Within PBEsol, wolframite-type magnesium tungstate (under biaxial strain of +2% in the (001) plane) is found to have a computed E_g of 3.34 eV. As measured, unstrained MgWO4 (wolframite, P2/c) has a band gap of 4.06 eV (direct, optical absorption).

Within PET-OMat-S (machine-learned potential), NbNi [P4/nmm, No. 129] is found to have a G_H of 45.60 GPa, a VRH Young's modulus of 126.2 GPa, a C11 of 221.4 GPa, a C12 of 200.1 GPa, a C13 of 129.6 GPa and a C33 of 265.4 GPa. As measured, NbNi (amorphous) has a Young's modulus of 130 GPa.

Within HSE06, MoP [P-6m2] (+2.4% uniaxial strain along [1-100]) is found to have a volume of 14.3 Å3/atom. As measured, unstrained MoP (P-6m2) has a volume of 14.35 Å³/atom (diffraction).

Within HSE06, ScNbO4 [I41/a] (on the lattice of YNbO4) is found to have a computed E_g of 4.96 eV. Experimentally, ScNbO4 (P2/c) has an optical gap of 4.8 eV (from a fit with excitons, not a Tauc plot, at room temperature, by diffuse reflectance, on a powder).

Within LDA, ZnAlAsO [Pca2₁, No. 29] is found to have a volume of 15.8 Å3/atom.

MgCd₄ZnSe₆ [P3m1, No. 156] was studied in TASK, where its directionally averaged hole effective mass (harmonic mean) equals 0.457 mₑ.

Within LDA, MnHgS₂ [Pmc2₁, No. 26] (remark: not the ground state; doubtful: it includes the strain energy of another functional's geometry) is found to have a formation energy from the elements of -0.19 eV/atom.

Within r2SCAN, ScZn₅ [F-43m, No. 216] is found to have an electronic density of states near the Fermi level (within about 0.2 eV) of 0.397 states/eV per atom.